With SevenNet-0 (machine-learned potential), we obtain for orthorhombic Mg$_2$CdNi$_3$Zn$_2$ (Immm) (on the lattice of Mg2CdPd3Zn2) a lowest optical phonon at the zone centre (negative if imaginary) of 43.66 cm⁻¹.

With LDA (VWN), we obtain for tetragonal MgZn$_2$Se$_3$ (I$\bar{4}$m2) a calculated smallest direct gap of 1.418 eV.

With HSE06, we obtain for cubic HfV$_4$W (F$\bar{4}$3m) (remark: without LO-TO splitting) a highest zone-center phonon of 319 cm-1.

With r²SCAN+D3(BJ), we obtain for rhombohedral As$_2$SSe$_2$ (R$\bar{3}$m) a calculated band gap of 0.62 eV. Experimentally, As2SSe2 (amorphous) has an optical gap of 1.62 eV (298 K, photon energy where absorption coefficient is about 8 cm-1, optical transmission).

Calculations on monoclinic Sc$_2$InAlN$_4$ (Cm) with PET-OMat-S (machine-learned potential) yield a lowest optical phonon at the zone centre (negative if imaginary) of 145.0 cm⁻¹.

With M06-SX, we obtain for rhombohedral Li$_2$CdZnAs$_2$ (R3m) a calculated band gap of 1.07 eV.

With HSE06+BSE, we obtain for monoclinic Ba$_2$SrCaO$_4$ (P2/m) (+5.4% shear strain between [100] and [010]) a refractive index at 589 nm with excitons of 2.095.

Calculations on trigonal BaLaNi$_2$Bi$_2$ (P$\bar{3}$m1) with PBEsol yield a bulk modulus of 62 GPa.

Calculations on L21 NbCo$_2$Al (+0.8% biaxial strain in the (001) plane) with PBEsol (remark: without LO-TO splitting) yield a highest zone-center phonon of 326 cm-1.

With r2SCAN, we obtain for rhombohedral CaZn$_3$SeTe$_3$ (R3m) (+0.8% biaxial strain in the (0001) plane) (remark: without LO-TO splitting) a highest zone-center phonon of 229 cm-1.

With OFR2, we obtain for hexagonal Ti$_2$NSb (P6$_3$/mmc) a volume of 14.3 Å³/atom.

With r²SCAN+rVV10, we obtain for cubic HfTi$_3$Rh$_4$As$_4$ (P$\bar{4}$3m) an electron effective mass of 0.62 m_e.

With vdW-DF, we obtain for 3R-silver aluminium oxide (-0.5% biaxial strain in the (0001) plane) a calculated band gap of 1.61 eV. In experiments on unstrained AgAlO2 (3-layer polytype, R-3m), the band gap is 3.2 eV (powder, diffuse reflectance).

With HSE12s, we obtain for NaZnAsO4 (I-4) a calculated band gap of 5.46 eV.

With PET-OMat-S (machine-learned potential), we obtain for monoclinic Ba$_3$SrHf$_2$S$_8$ (C2) (remark: without LO-TO splitting) a highest zone-center phonon of 377 cm-1.

With PBEsol, we obtain for trigonal CaMg$_2$P$_2$ (P$\bar{3}$m1) (-2.4% uniaxial strain along [0001]) a volume of 20.8 Å³/atom.

With LDA, we obtain for HfMo3C2N2 (P-3m1) (remark: doubtful: it includes the strain energy of another functional's geometry) a formation energy of -0.72 eV/atom.

With r²SCAN+rVV10, we obtain for HfWMo2S8 (C2, monoclinic) (remark: without LO-TO splitting) a highest zone-center phonon of 402 cm-1.

Calculations on BiOF (R-3m) with DD-r²SCANH yield a calculated band gap of 5.13 eV. In the lab, BiOF (P4/nmm) shows a band gap of 3.4 eV.

With WC, we obtain for monoclinic AgInSn (Cm) a density of states within about 0.2 eV of the Fermi level of 0.387 states/eV per atom, a mean Fermi velocity of 11.22 10⁵ m/s, a Drude plasma energy (mean over directions) of 8.611 eV and a resistivity times mean free path, ρλ (mean over directions) of 9.073 10⁻¹⁶ Ω m².

Calculations on trigonal RbMgScCl$_6$ (P312) with TASK (remark: doubtful) yield a hole mass (harmonic mean over directions) of 3.451 m_e.

Calculations on monoclinic Sr$_4$S$_2$BrCl$_3$ (Cm) with PBEsol yield a formation energy of -2.34 eV/atom.

With LDA, we obtain for trigonal Nb$_5$MoC$_3$N$_3$ (P3m1) a volume of 10.4 Å³/atom.

With PBEsol+SOC, we obtain for cubic HfAu$_3$S$_4$ (P$\bar{4}$3m) a density of states within about 0.2 eV of the Fermi level of 0.757 states/eV per atom.

With PBEsol, we obtain for cubic LiTaIrAl (F$\bar{4}$3m) (+4.5% biaxial strain in the (001) plane, other dimensions held) (remark: without LO-TO splitting) a highest zone-center phonon of 416 cm-1.

Calculations on tetragonal Cs$_2$Na$_2$SeTe (P4mm) with DD-r²SCANH yield a calculated band gap of 3.84 eV.

Calculations on cubic Mo$_6$AlSi (Pm$\bar{3}$) with TM yield a density of states within about 0.2 eV of the Fermi level of 0.498 states/eV per atom.

With r2SCAN, we obtain for monoclinic BaSrMo$_2$O$_8$ (Pm) (-0.8% biaxial strain in the (100) plane) a calculated band gap of 4.34 eV. In experiments on BaSrMo2O8 (alloy, I41/a), the band gap is 4.71 eV (nanostructure, UV-visible absorption).

Calculations on tetragonal MgSc$_2$SiO$_6$ (I4/m) with HSE06 yield a volume of 9.4 Å³/atom.

Calculations on rhombohedral TiSiC$_2$ (R3m) with SevenNet-l3i5 (machine-learned potential) (remark: without LO-TO splitting) yield a highest zone-center phonon of 817 cm-1.

Calculations on trigonal ZrNbWN$_3$ (P$\bar{3}$m1) with PBEsol yield a lowest optical phonon at the zone centre (negative if imaginary) of 52.04 cm⁻¹, a resistivity from phonons at 300 K (in the basal plane) of 51.33 μΩ cm, a resistivity from phonons at 300 K (along c) of 88.18 μΩ cm, an electron-phonon coupling constant λ of 0.777 and an electrons' mean free path at 300 K of 3.204 nm.

Calculations on cubic Au$_7$Zn (Fm$\bar{3}$m) with HSE06 yield a density of states within about 0.2 eV of the Fermi level of 0.257 states/eV per atom.